Simulation summary

* In4SbAs3 (P-43m): r2SCAN+D3(BJ)-ATM empirically predicted hardness H_V 3.900 GPa, longitudinal acoustic velocity (polycrystalline average) 3.984 km s⁻¹, polycrystalline transverse sound velocity 2.144 km s⁻¹, Debye temperature (elastic) 229.9 K
* GaP: GFN1-xTB (tight binding) empirically predicted hardness H_V 5.958 GPa, longitudinal acoustic velocity (polycrystalline average) 5.717 km s⁻¹, polycrystalline transverse sound velocity 3.261 km s⁻¹, Debye temperature (elastic) 382.0 K [expt.: Knoop hardness 8.34 GPa, longitudinal speed of sound 6.32 km/s (298 K), transverse speed of sound 3.75 km/s, Debye temperature 460 K (zincblende, 300 K)]
* zinc-blende CGe (F-43m): r2SCAN empirically predicted hardness H_V 24.08 GPa, polycrystalline transverse sound velocity 5.205 km s⁻¹, Debye temperature (elastic) 746.0 K
* GaSb: PBEsol empirically predicted hardness H_V 4.576 GPa, longitudinal acoustic velocity (polycrystalline average) 4.047 km s⁻¹, polycrystalline transverse sound velocity 2.334 km s⁻¹, Debye temperature (elastic) 252.3 K [expt.: Knoop hardness 4.48 GPa (sphalerite, varies by 0.27 GPa with indenter orientation), longitudinal speed of sound 4.26 km/s (298 K), transverse speed of sound 2.52 km/s, Debye temperature 266 K (referred to 0 K)]
* InSb: r2SCAN+D3(BJ) empirically predicted hardness H_V 3.459 GPa, longitudinal acoustic velocity (polycrystalline average) 3.655 km s⁻¹, polycrystalline transverse sound velocity 2.011 km s⁻¹, Debye temperature (elastic) 204.6 K [expt.: Knoop hardness 223 kgf/mm², or 2.19 GPa (zincblende, 300 K), longitudinal speed of sound 3.59 km/s (293 K), transverse speed of sound 1.91 km/s (293 K), Debye temperature 208 K (from elastic constants)]
* alpha-Sn (Fd-3m): r2SCAN empirically predicted hardness H_V 3.816 GPa, longitudinal acoustic velocity (polycrystalline average) 3.704 km s⁻¹, polycrystalline transverse sound velocity 2.129 km s⁻¹, Debye temperature (elastic) 214.5 K [expt.: Debye temperature 210 K (gray); Sn (I41/amd): longitudinal speed of sound 3.32 km/s (298 K); Sn (body-centred tetragonal, I41/amd): Knoop hardness 7 kgf/mm²; Sn (β-Sn (white), I41/amd): transverse speed of sound 1650 m/s (293 K)]
* AsIn4Sb3 (P-43m): PBE empirically predicted hardness H_V 2.946 GPa, longitudinal acoustic velocity (polycrystalline average) 3.483 km s⁻¹, polycrystalline transverse sound velocity 1.905 km s⁻¹, Debye temperature (elastic) 193.8 K
* SnGe (F-43m): GFN1-xTB (tight binding) empirically predicted hardness H_V 3.369 GPa, longitudinal acoustic velocity (polycrystalline average) 4.106 km s⁻¹, polycrystalline transverse sound velocity 1.993 km s⁻¹, Debye temperature (elastic) 218.8 K